Calculated properties

| compound | symmetry | functional | remark | computed electronic band gap [eV] | observed |
|---|---|---|---|---|---|
| Cs₂TeI₅Br | I4mm, tetragonal | HSE06 | - | 1.83 | - |
| B₇O₉Cl₃ | R3, rhombohedral | r2SCAN | - | 6.74 | - |
| SrCaFe2O5 | C2 | r2SCAN+U | - | 2.22 | - |
| TlNiO3 | P21/c | r2SCAN+U | - | 0.30 | - |
| Tb₂O₃ (terbium sesquioxide) | P6₃22, hexagonal | HSE06 | 4f levels left out | 4.19 | Tb2O3 (Ia-3): band gap = 3.8 eV (optical edge) |
| TaAu₂CsS₄ | P2, monoclinic | HSE06 | - | 2.09 | - |
| Pt₄NiLa | P-6m2, hexagonal | PBE | - | 0.00 | - |
| Ba₂SmNbO₆ (barium samarium niobate) | Fm-3m, cubic | r2SCANh | 4f levels left out | 4.35 | - |
| Fe₃Ta | Fm-3m, cubic | r2SCAN | - | 0.00 | - |
| TlLuTa2O8 | C2 | DD-r2SCANH with spin-orbit coupling | - | 4.03 | - |
| V(OH)2 | P-3m1 | HSE06 | - | 2.75 | - |
| Co₂As₂O₅ | C2, monoclinic | r2SCAN+U | - | 3.38 | - |